First-principles data

2H-ZnS, gap: G0W0, wavelength: 193, thickness: 500 by G0W0@r2SCAN => one-shot GW gap Eg to which the spectrum is adjusted 3.68 eV; vs experiment: band gap 3.91 eV (2H, 2 K, gap at Gamma)
PbZrO3 in R3c, gap: G0W0, wavelength: 589, thickness: 500 by G0W0@r2SCAN => one-shot GW gap Eg to which the spectrum is adjusted 4.47 eV
Zr8O15 in P1 by G0W0@r2SCAN => one-shot GW gap Eg to which the spectrum is adjusted 2.39 eV, bandgap calculated with G0W0 2.39 eV
Zr4O7(O2) in P1, no. 1 by G0W0@r2SCAN => one-shot GW gap Eg to which the spectrum is adjusted 5.45 eV, bandgap calculated with G0W0 5.45 eV
Sn16O31 in Fmm2, gap: G0W0, wavelength: 589, thickness: 500 by G0W0@r2SCAN => one-shot GW gap Eg to which the spectrum is adjusted 2.44 eV, bandgap calculated with G0W0 2.44 eV
AlSbO4 in P-421m by G0W0@r2SCAN => one-shot GW gap Eg to which the spectrum is adjusted 2.62 eV, bandgap calculated with G0W0 2.62 eV
ordered Hf0.875Zr0.125O2 in P1, no. 1 by G0W0@r2SCAN => one-shot GW gap Eg to which the spectrum is adjusted 6.35 eV, bandgap calculated with G0W0 6.35 eV
3R-AgScO2, gap: G0W0, wavelength: 193, thickness: 500 by G0W0@r2SCAN => one-shot GW gap Eg to which the spectrum is adjusted 3.74 eV; vs experiment: optical gap 3.8 eV (powder, diffuse reflectance)